First-principles data

Compound  Space group  System  Functional  Cell volume per atom [Å³ per atom]  measured
CdZnSe2  R3m  -  PET-MAD-S 1.6 (machine-learned potential)  25.7  -
tetragonal Mn2Sb  P4/nmm  +1.5% uniaxial strain along [001]  DFT-PBE  16.5  unstrained Mn2Sb (P4/nmm): volume 18.17 Å³/atom (diffraction)
wurtzite MgO  -  -  DFT-PBE  12.4  MgO (Fm-3m): volume 9.34 Å³/atom (diffraction)
tetragonal sodium bismuth sulfide (NaBiS2)  P4/mmm, tetragonal  -  SevenNet-l3i5 (machine-learned potential)  23.3  -
A15 V3Ga  Pm-3n  -  rSCAN  13.5  -
hexagonal intermetallic PdCu3InBi  P-6m2, hexagonal  at 8 GPa  DFT-r2SCAN  15.9  -
monoclinic lithium cobalt oxide (LiCo3O6)  C2/m, monoclinic  +1% biaxial strain in the (001) plane  DFT-PBEsol  9.8  -
orthorhombic ordered Hf0.2Ti0.8N  Immm, orthorhombic  at 2 GPa  optB88-vdW  10.0  -
alpha-Ti3C2Si  -  -  DFT-PBEsol  11.8  volume 11.89 Å³/atom (diffraction)
tetragonal Nb2CN  P4/mmm, tetragonal  -0.5% biaxial strain in the (001) plane  DFT-PBEsol  10.6  -
cubic ordered Mg0.75Cd0.25O  Pm-3m, cubic  -1% biaxial strain in the (001) plane  DFT-PBEsol  10.5  -
trigonal ordered CoNiSn0.5Ge0.5  P3m1, trigonal  -  DFT-PBEsol  12.3  -
rhombohedral Ba2AsTaS6  R-3, rhombohedral  -  DFT-PBE  24.2  -
B1 InN  -  -  DFT-PBEsol  12.6  InN (P63mc): volume 15.39 Å³/atom (diffraction)
β-Ta2N  -  -  DFT-PBEsol  13.1  -
Fe7Co  C2/m  +3% uniaxial strain along [001]  DFT-PBE  11.6  -
monoclinic vanadium tungsten sulfide (VWS4)  P2_1/c, monoclinic  at 5 GPa  DFT-r2SCAN  16.7  -
trigonal MoSiC2  P3m1, trigonal  at 4 GPa  DFT-PBEsol  11.2  -
rhombohedral ordered Na0.5Li0.5TaS3  R32, rhombohedral  -  DFT-PBEsol  19.8  -
orthorhombic intermetallic ZnBi  Pbca, orthorhombic  -  DFT-PBEsol  26.3  ZnBi (P63mc): volume 33.44 Å³/atom (diffraction)
hexagonal WNbS3Te  P-6m2, hexagonal  -  PBE+D3(BJ)  19.3  -
cubic intermetallic AuCs  Pm-3m, cubic  -  DFT-PBE  41.7  volume 38.60 Å³/atom (293 K, diffraction)
monoclinic platinum iridium silicide (Pt3IrSi4)  Pm, monoclinic  +3% biaxial strain in the (001) plane  DFT-PBE  15.6  -
hexagonal ordered Sn0.5Si0.5AlO3  P-6m2, hexagonal  at 3 GPa  DFT-PBE  11.2  -